Computed values

Q: What does PET-OMAD-S (machine-learned potential) give for O1 Sn1 Zn3 in Pm-3m, no. 221 (remark: without LO-TO splitting)?
A: The maximum zone-center phonon frequency (no LO-TO splitting) is 263 cm-1.

Experimentally, O2 Zr1 (monoclinic, P21/c) has a highest zone-centre phonon of 757 cm⁻¹ (highest Raman-active mode, Raman spectroscopy).
Task: estimate the PBEsol result for O2 Zr1 in Pca21, no. 29 (remark: without LO-TO splitting).
Answer: maximum zone-center phonon frequency (no LO-TO splitting) 711 cm-1

Task: estimate the optPBE-vdW result for Ba2 Cu1 Pt1 in R3m, no. 160 (remark: without LO-TO splitting).
Answer: maximum zone-center phonon frequency (no LO-TO splitting) 150 cm-1

Q: What does r²SCAN give for Al2 N1 P1 in Pmc21, no. 26 (-2% biaxial strain in the (010) plane) (remark: without LO-TO splitting)?
A: The maximum zone-center phonon frequency (no LO-TO splitting) is 698 cm-1.

Task: estimate the r²SCAN result for Cd2 Mg1 O3 in P-3m1, no. 164 (remark: without LO-TO splitting).
Answer: maximum zone-center phonon frequency (no LO-TO splitting) 522 cm-1

Task: estimate the PET-OMat-S (machine-learned potential) result for La2 Ni1 in I4/mcm, no. 140 (remark: without LO-TO splitting).
Answer: maximum zone-center phonon frequency (no LO-TO splitting) 101 cm-1

Q: What does PBEsol give for Au1 Cu2 Pd5 in I4/mmm, no. 139 (remark: without LO-TO splitting)?
A: The maximum zone-center phonon frequency (no LO-TO splitting) is 257 cm-1.

Q: What does LC-ωPBE give for Br3 Cl1 Cs2 Pd1 in Amm2, no. 38 (remark: without LO-TO splitting)?
A: The maximum zone-center phonon frequency (no LO-TO splitting) is 313 cm-1.

Q: What does PET-OMat-S (machine-learned potential) give for C1 Si1 Sn1 Ta1 in R3m, no. 160 (remark: without LO-TO splitting)?
A: The maximum zone-center phonon frequency (no LO-TO splitting) is 848 cm-1.

In the lab, unstrained Si (diamond cubic, Fd-3m) shows a highest zone-centre phonon of 520.4 cm⁻¹ (Raman spectroscopy).
Task: estimate the EDIP (force field) result for open-framework Si (Si24) (-1% biaxial strain in the (010) plane) (remark: without LO-TO splitting).
Answer: maximum zone-center phonon frequency (no LO-TO splitting) 583 cm-1

Q: What does PBEsol give for Ca3Al2Se6 in R3 (remark: without LO-TO splitting)?
A: The maximum zone-center phonon frequency (no LO-TO splitting) is 405 cm-1.

Task: estimate the PET-OMat-S (machine-learned potential) result for Hf2 Pd1 W1 in P4/mmm, no. 123 (remark: without LO-TO splitting).
Answer: maximum zone-center phonon frequency (no LO-TO splitting) 165 cm-1

Q: What does PET-OMAD-S (machine-learned potential) give for Cd5SnS4Se2 in P-3m1 (on the lattice of Pb5SnS4Se2) (remark: without LO-TO splitting)?
A: The maximum zone-center phonon frequency (no LO-TO splitting) is 172 cm-1.

Q: What does r²SCAN give for Cu2InGaTe4 in I-4 (at 8 GPa) (remark: without LO-TO splitting)?
A: The maximum zone-center phonon frequency (no LO-TO splitting) is 234 cm-1.

Task: estimate the r²SCAN result for Ge1 Y1 Zn2 in P4/mmm, no. 123 (+2.4% biaxial strain in the (001) plane, other dimensions held) (remark: without LO-TO splitting).
Answer: maximum zone-center phonon frequency (no LO-TO splitting) 200 cm-1

Q: What does LDA give for Mg1 P1 Tl1 in P4/nmm, no. 129 (remark: without LO-TO splitting)?
A: The maximum zone-center phonon frequency (no LO-TO splitting) is 311 cm-1.

Task: estimate the PBEsol result for Cd1 Se1 in R3m, no. 160 (-3% uniaxial strain along [1-100]) (remark: without LO-TO splitting).
Answer: maximum zone-center phonon frequency (no LO-TO splitting) 199 cm-1

Task: estimate the r²SCAN result for Cu2 In4 P1 Sb1 Se4 in C222, no. 21 (on the lattice of Cu2In4SbPTe4) (remark: without LO-TO splitting).
Answer: maximum zone-center phonon frequency (no LO-TO splitting) 255 cm-1

Task: estimate the PBEsol result for MgZnNa2F6 in Fm-3m (remark: without LO-TO splitting).
Answer: maximum zone-center phonon frequency (no LO-TO splitting) 561 cm-1

Q: What does MACE-MPA-0 (machine-learned potential) give for MnFeAl2 in P4/mmm (-1% biaxial strain in the (100) plane) (remark: without LO-TO splitting)?
A: The maximum zone-center phonon frequency (no LO-TO splitting) is 315 cm-1.

Q: What does HSE06 give for La3In2Si in P-3m1 (remark: without LO-TO splitting)?
A: The maximum zone-center phonon frequency (no LO-TO splitting) is 187 cm-1.

Q: What does LDA give for Al1 Si1 Te3 in P-31m, no. 162 (remark: without LO-TO splitting)?
A: The maximum zone-center phonon frequency (no LO-TO splitting) is 510 cm-1.

Q: What does PBEsol give for ordered Sn0.5Ge2.5C in Cmm2, no. 35 (at 2 GPa) (remark: doubtful: the cell's symmetry or starting geometry may have kept it from a lower structure; without LO-TO splitting)?
A: The maximum zone-center phonon frequency (no LO-TO splitting) is 543 cm-1.

Task: estimate the LDA result for In2 Pb1 Sn1 in I-4m2, no. 119 (+2% uniaxial strain along [010], other dimensions held) (remark: without LO-TO splitting).
Answer: maximum zone-center phonon frequency (no LO-TO splitting) 99 cm-1

Q: What does PBEsol give for B2 AuZn (remark: without LO-TO splitting)?
A: The maximum zone-center phonon frequency (no LO-TO splitting) is 144 cm-1.

Q: What does HSE06 give for Cu1 Pd2 Sn1 in Fm-3m, no. 225 (remark: without LO-TO splitting)?
A: The maximum zone-center phonon frequency (no LO-TO splitting) is 176 cm-1.

Task: estimate the SevenNet-l3i5 (machine-learned potential) result for CdPbC4N4S4 in C2 (remark: without LO-TO splitting).
Answer: maximum zone-center phonon frequency (no LO-TO splitting) 2023 cm-1

Q: What does PET-OMat-S+D3(BJ) (machine-learned potential) give for Hf1 S1 Se1 in P3m1, no. 156 (at 6 GPa) (remark: without LO-TO splitting)?
A: The maximum zone-center phonon frequency (no LO-TO splitting) is 353 cm-1.

Q: What does PBEsol give for WRuIr2 in I-4m2 (remark: without LO-TO splitting)?
A: The maximum zone-center phonon frequency (no LO-TO splitting) is 184 cm-1.

Experimentally, Y2O3 (Ia-3) has a highest zone-centre phonon of 592 cm⁻¹ (powder, Raman).
Task: estimate the r²SCAN result for A-type Y2O3 in P-3m1 (remark: without LO-TO splitting).
Answer: maximum zone-center phonon frequency (no LO-TO splitting) 503 cm-1

Q: What does MACE-MPA-0 (machine-learned potential) give for Cu3 Ir1 in P-6m2, no. 187 (remark: without LO-TO splitting)?
A: The maximum zone-center phonon frequency (no LO-TO splitting) is 225 cm-1.

Task: estimate the PBEsol result for MgRuCuSn in F-43m (remark: without LO-TO splitting).
Answer: maximum zone-center phonon frequency (no LO-TO splitting) 277 cm-1